DFT results

Crystal	Space group	lab value	Method	Result
RbLuSe2	R-3m	-	r²SCAN+rVV10	calculated minimum direct band gap 3.12 eV
Bi2UO6	P-3m1	-	hybrid DFT (HSE06)	calculated minimum direct band gap 2.94 eV
K2NiF6	Fm-3m	-	r²SCAN+U	calculated minimum direct band gap 2.94 eV
YbIn2Se4	Cccm	-	hybrid DFT (HSE06)	calculated minimum direct band gap 1.44 eV
RbKHgTe2	I-4m2	-	HSEsol	calculated minimum direct band gap 0.38 eV; D_calc 5.20 g/cm^3; energy above the lowest-energy combination of other phases 194 meV/atom
LiBeAs	P4/nmm	-	hybrid DFT (HSE06)	calculated minimum direct band gap 1.92 eV
Na3SbO4	P2/c	-	hybrid DFT (HSE06)	calculated minimum direct band gap 4.20 eV; D_calc 4.33 g/cm^3; energy above the lowest-energy combination of other phases -82 meV/atom
Na2BeO2	Ibam	-	DFT-PBE	calculated minimum direct band gap 3.72 eV
BaPbTi2O6	P4mm	-	DFT (r2SCAN)	calculated minimum direct band gap 2.64 eV
CuGeSiO5	Imm2	-	DFT (r2SCAN)	calculated minimum direct band gap 2.00 eV
LiTl2AuF6	I4/mmm	-	hybrid DFT (HSE06)	calculated minimum direct band gap 2.89 eV; D_calc 7.38 g/cm^3; energy above the lowest-energy combination of other phases 179 meV/atom
Li2Te2O5	C2/c	-	hybrid DFT (HSE06)	calculated minimum direct band gap 3.94 eV
Li3VO4	Pmn2_1	optical gap = 3.87 eV (single crystal, UV-visible transmission edge)	r²SCAN+U	calculated minimum direct band gap 4.55 eV
K4AgI3	Pm-3m	-	hybrid DFT (HSE06)	calculated minimum direct band gap 3.08 eV
CaClF	Pnma	-	DFT-PBE	calculated minimum direct band gap 5.74 eV
Rb3Pt2Ag	Ibam	-	hybrid DFT (HSE06)	calculated minimum direct band gap 1.63 eV